Calculated properties

Calculations on Chevrel-phase Mo3Te4 (-0.8% biaxial strain in the (11-20) plane) with HSE06 yield a strain energy per atom of 0.297 meV/atom and a mean in-plane stress σ_∥ (positive = tensile) of -0.354 GPa.
With HSE06, we obtain for CsClF2 [R-3m] (remark: doubtful: it relaxed to a cell whose proportions differ from the given one's by over 8%) a V/N of 30.8 Å³ per atom.
Calculations on C2H8MgN2O4Se2 [P21/c] (at 8 GPa) with r2SCAN+D3(BJ) (remark: doubtful) yield a harmonic average of the effective mass of holes over crystal directions of 5.638 m_0.
Calculations on HgP2 [R3m, No. 160] with optPBE-vdW yield a V/N of 24.9 Å³ per atom.
Calculations on LaYNi2Ge4 [Amm2] (+1.5% biaxial strain in the (001) plane) with PBEsol yield a density of states within about 0.2 eV of the Fermi energy of 0.448 states/eV per atom, a strain energy per atom of 3.403 meV/atom and a mean in-plane stress σ_∥ (positive = tensile) of 2.060 GPa.
With r²SCAN, we obtain for Lu2NO [P4/mmm, No. 123] a density ρ of 12.11 g/cm³ and an average nearest-neighbor distance ⟨d_NN⟩ of 2.348 Å.
Measurements on HfSe3 (P21/m) find a = 5.379 Å (295 K, powder X-ray diffraction, on the paper's own axes). Calculations on HfSe3 [P2_1/m, No. 11] (-0.75% uniaxial strain along [010]) with HSE06+D3 yield a lattice parameter along the a axis of 5.373 Å, a b of 3.682 Å, a unit-cell parameter c of 9.624 Å, a density ρ of 7.307 g/cm³, an average nearest-neighbor distance ⟨d_NN⟩ of 2.518 Å and a shortest Se nearest-neighbour distance of 2.344 Å.
Calculations on Ge3NiPt2Ti3 [P3m1, No. 156] with PBEsol yield a harmonic average of the effective mass of holes over crystal directions of 1.013 m_0, an isotropic shear modulus μ (Hill approximation) of 69.46 GPa, a Hill Young's modulus E_H of 182.5 GPa, an elastic constant C11 of 262.2 GPa and an elastic constant C12 of 118.3 GPa.
With MN15, we obtain for Ba2CuInO3S [P4/nmm, No. 129] (+1.5% shear strain between [110] and [001]) (remark: doubtful: the cells may differ in a second way, such as a distortion that only some of them made, so their differences needn't come from the stated change) a computed bandgap energy of 3.38 eV.
Calculations on Mn3FePt4 [P4/mmm] with rVV10 (remark: not the ground state) yield a net spin moment of 2.04 Bohr magnetons per atom.
With HSE06, we obtain for Cu2Sn2Y [P4/nmm, No. 129] (+2% biaxial strain in the (001) plane) a computed bandgap energy of 0.00 eV.
With r²SCAN, we obtain for BaCaCuGe3Zn4 [P-4m2, No. 115] (+3% biaxial strain in the (001) plane) a lattice parameter along the a axis of 4.404 Å, a unit-cell parameter c of 20.95 Å, a density ρ of 5.889 g/cm³, an average nearest-neighbor distance ⟨d_NN⟩ of 2.701 Å, a shortest Zn nearest-neighbour distance of 2.441 Å and a distance from zinc to the furthest atom in its first coordination sphere of 2.655 Å.